First-principles data

r²SCAN+U+rVV10 predicts that Br12Cs4Mn3Na in Im-3m has a magnetisation of 0.26 T and a spin polarisation at Fermi level of 100 %.
DFT-r2SCAN predicts that Ca6MgSr2 in P-6m2 has a magnetisation of 0.007 T and a spin polarisation at Fermi level of 6 %.
DFT-r2SCAN gives CoCrNiRh in Pmmm a magnetisation of 0.061 T and a spin polarisation at Fermi level of 86 %.
r²SCAN+U predicts that BaFe7MnO24Sr7 in R3m has a magnetisation of 0.79 T and a spin polarisation at Fermi level of 54 %.
r²SCAN+rVV10 predicts that BrCrS in Pmmn has a magnetisation of 0.52 T. Experimentally, it has a saturation moment per atom of 0.9167 μB (orthorhombic layered van der Waals, single crystal, in a saturating field, magnetization).
DFT-r2SCAN gives CrMnPtGa in F-43m a magnetisation of 0.20 T and a spin polarisation at Fermi level of -54 %.
DFT-r2SCAN gives Al3Co2Y in Imma a magnetisation of 0.33 T and a spin polarisation at Fermi level of -27 %.
DFT-r2SCAN predicts that CoMnTe in F-43m has a magnetisation of 0.93 T and a spin polarisation at Fermi level of 100 %.
DFT-r2SCAN gives Li3Pu3SnS8 in R-3m a magnetisation of 0.52 T and a spin polarisation at Fermi level of 88 %.
r²SCAN+rVV10 gives C22H22CoN8O6S2 in P-1 a magnetisation of 0.056 T.
DFT-r2SCAN gives Y12MgFe6 in Im-3 a magnetisation of 0.20 T and a spin polarisation at Fermi level of 6 %.
r²SCAN+rVV10 predicts that AgBiLa2 in P4/mmm has a magnetisation of 0.094 T and a spin polarisation at Fermi level of 7 %.
DFT-r2SCAN gives LaYSc6 in P-6m2 a magnetisation of 0.23 T and a spin polarisation at Fermi level of -9 %.
r²SCAN+rVV10 gives CeCs2ScSe4 in P-3m1 a magnetisation of 0.046 T.
DFT-r2SCAN gives CuIr3Y4 in P4/mmm a magnetisation of 0.027 T and a spin polarisation at Fermi level of -6 %.
DFT-r2SCAN predicts that AgCuF3 in P4/mbm has a magnetisation of 0.19 T and a spin polarisation at Fermi level of -100 %.
DFT-r2SCAN predicts that MnPd12Ti3 in P4/mmm has a magnetisation of 0.22 T and a spin polarisation at Fermi level of 2 %.
DFT-r2SCAN gives GeRu2Ta in I4/mmm a magnetisation of 0.18 T and a spin polarisation at Fermi level of 84 %.
DFT-r2SCAN predicts that Ir3NbV2 in P4/mmm has a magnetisation of 0.23 T and a spin polarisation at Fermi level of 9 %.
r²SCAN+rVV10 predicts that Ac3Na4PuS8 in R-3m has a magnetisation of 0.14 T.
r²SCAN+rVV10 predicts that La2PaS6Tl2 in C2/m has a magnetisation of 0.035 T.
r²SCAN+U predicts that CrO8RbS2 in P-3 has a magnetisation of 0.21 T. Experiment gives it a saturation moment per atom of 0.25 μB (powder, 1.8 K, magnetisation against field).
DFT-r2SCAN gives CuMnO3SSr2 in P4/nmm a magnetisation of 0.40 T and a spin polarisation at Fermi level of 81 %.
r²SCAN+U predicts that Ba2MnO6U in Fm-3m has a magnetisation of 0.38 T.